Simulation summary

MgZnLa2In2 (Cmme) / r²SCAN+SOC / volume 27.8 Å³ per atom
HfW2TaC4 (C2/m, no. 12) / MACE-MPA-0 (machine-learned potential) / volume 11.0 Å³ per atom
LiNbS3 (R-3) / SCAN+rVV10 / volume 19.4 Å³ per atom
LiCaFeO3 (C2, no. 5) / PET-OMat-S (machine-learned potential) / volume 11.4 Å³ per atom
PtPdHgIn (Pmmm) / PET-OMAD-S (machine-learned potential) / volume 17.1 Å³ per atom
PdCo3GeSi3 (R3, no. 146) / PET-OMAD-S (machine-learned potential) / volume 11.7 Å³ per atom
Cu4Al (P213), +1% biaxial strain in the (110) plane / PBEsol / volume 12.3 Å³ per atom
SrGaTaO5 (C2/c, no. 15), uniaxial strain ε = +0.75% along [010] / r2SCAN / volume 13.8 Å³ per atom
C8H4Cr2S8P2 (Cmce, no. 64) / rVV10 / volume 19.9 Å³ per atom
LiZnCdGaSe4 (I-4, no. 82), (110)-plane biaxial strain: +2.25% / HSE06 / volume 25.3 Å³ per atom
Li3TaO4 (Pm, no. 6) / PET-OMat-S (machine-learned potential) / volume 12.4 Å³ per atom [expt.: Li3TaO4 (C2/c): volume 9.43 Å³/atom (293 K, diffraction)]
BaRu2Ge2 (Fddd, no. 70) / BEEF-vdW / volume 22.2 Å³ per atom